Simulation summary

hexagonal BaBr2 [P-62m], -3% uniaxial strain along [1-100]; DFT-r2SCAN; minimum optical phonon frequency ω_min at the Γ point (imaginary modes negative): 36.68 cm⁻¹; mean high-frequency relative permittivity: 3.466; long-wavelength refractive index n_∞ averaged over polarisation directions: 1.862 [experiment: unstrained BaBr2 (orthorhombic, Pnma): refractive index 1.75 (at 589 nm)]
TiNiGa [P-62m], +0.5% biaxial strain in the (10-10) plane; MACE-MPA-0 (machine-learned potential) (remark: without LO-TO splitting); highest phonon wavenumber at q = 0 (without LO–TO splitting): 240 cm⁻¹
Sr2NiAl2Ga [P-6m2]; OFR2; atomic volume: 24.6 Å3/atom
Au2InSn7 [P1]; DFT-HSE06; density of electronic states g(E) within roughly 0.4 eV on either side of the Fermi level: 0.344 states/eV per atom
Cu2CdTiSTe3 [Cm]; DFT (LDA); formation enthalpy: -0.28 eV per atom
Co4RuWSi4 [Cmmm]; AM05; computed energy band gap: 0.00 eV
CsLiSeO4 [F-43m]; LAK (remark: doubtful); harmonic mean of the directional hole effective masses: 2.704 m_0
RbVCl3 [P6_3/mmc]; HSE03 (remark: not the ground state; doubtful: it relaxed to a cell whose proportions differ from the given one's by over 8%); net magnetization: 0.60 μB/atom
SiSSe [C2/m], under biaxial strain of -3% in the (001) plane; vdW-DF3-opt1 (remark: doubtful: it relaxed to a cell whose proportions differ from the given one's by over 8%); atomic volume: 24.2 Å3/atom
Al3P2As [Imm2], +0.8% biaxial strain in the (001) plane; DFT-PBEsol; atomic volume: 21.5 Å3/atom
LiAuH2 [R-3m]; DFT-HSE06; a-axis lattice constant: 3.235 Å; lattice parameter c: 14.34 Å; mass density: 7.891 g/cm^3; mean distance to the closest neighbouring atom: 1.738 Å; ⟨d_NN⟩ for H: 1.647 Å
MoAuAl [I4mm], in the NbAuAl lattice; DFT-r2SCAN; density of electronic states g(E) within roughly 0.2 eV on either side of the Fermi level: 0.835 states/eV per atom; average Fermi velocity: 3.089 10⁵ m/s; intraband plasma frequency ω_p (isotropic average): 3.967 eV; ħω_p,ab: 4.383 eV; free-carrier plasma energy in the c direction: 2.966 eV; direction-averaged ρλ: 13.25 10⁻¹⁶ Ω m²
Ca2RhPdZn [Cm]; HSEsol; atomic volume: 20.2 Å3/atom
Nb10GaGe [C2/m]; DFT-PBEsol; atomic volume: 17.0 Å3/atom
AgCuCdGeS4 [I-4]; DFT-PBEsol; electron effective mass m*: 0.07 m_0
CaTl2I4 [C2/m], external pressure of 3 GPa; DFT-PBEsol; computed energy band gap: 2.27 eV
MgRuIn [Pmmm]; PBEsol+DMFT; largest screened d-shell local moment in the paramagnetic phase: 0.200 μ_B; largest instantaneous d-electron local moment: 1.391 μ_B; quasiparticle mass renormalization: 1.292
Sr2AlO3H [I4mm]; DFT-r2SCAN; minimum optical phonon frequency ω_min at the Γ point (imaginary modes negative): 132.3 cm⁻¹; mean high-frequency relative permittivity: 3.535; long-wavelength refractive index n_∞ averaged over polarisation directions: 1.880; refractive index difference n_e − n_o: 0.022
Cs2LiRhCl6 [P-3m1]; DFT-PBEsol; minimum optical phonon frequency ω_min at the Γ point (imaginary modes negative): 40.62 cm⁻¹; mean high-frequency relative permittivity: 3.323; long-wavelength refractive index n_∞ averaged over polarisation directions: 1.823; refractive index difference n_e − n_o: 0.007
YTiO [P4/nmm]; DFT-PBEsol; atomic volume: 15.0 Å3/atom
SrAg4Sb2 [R-3m], uniaxially strained by +2% along [11-20]; r2SCAN+SOC; computed energy band gap: 0.00 eV
PtS [P4_2/m], under biaxial strain of -0.75% in the (001) plane; DFT-PBEsol; atomic volume: 16.7 Å3/atom [experiment: unstrained PtS (P42/mmc): volume 18.36 Å³/atom (diffraction)]
LiCuGa2Se2S2 [C2]; DFT (LDA); electron effective mass m*: 0.15 m_0
Al3PAs2 [I-4m2], +0.8% biaxial strain in the (110) plane; DFT-PBEsol; strain energy E_s: 0.945 meV per atom; half-trace of the in-plane stress tensor (compression negative): 0.882 GPa
MnGaGe [P4/nmm], under biaxial strain of -2.4% in the (100) plane; HISS; computed energy band gap: 0.00 eV
In2GaAlSb2As2 [P1]; MGGAC (remark: doubtful); electron effective mass m*: 0.11 m_0
CoGe2 [Pnnm], on the lattice of IrGe2; r2SCAN+rVV10 (remark: doubtful); spin polarization near E_F: 20.11 %
YSc2Ga2N5 [R-3m]; DFT-r2SCAN; a-axis lattice constant: 3.193 Å; lattice parameter c: 38.02 Å; mass density: 5.760 g/cm^3; mean distance to the closest neighbouring atom: 2.216 Å
Li2CaMgBrCl5 [P1]; PET-MAD-S 1.6+D3(BJ) (machine-learned potential); bulk modulus B: 33 GPa
SnSi7 [Cmm2]; r2SCANh; computed E_g^dir: 0.812 eV
CdZnTe2 [P-4m2]; DFT-r2SCAN; minimum optical phonon frequency ω_min at the Γ point (imaginary modes negative): 32.67 cm⁻¹
SrAg5Ga [I-4m2]; DFT-PBEsol; atomic volume: 19.3 Å3/atom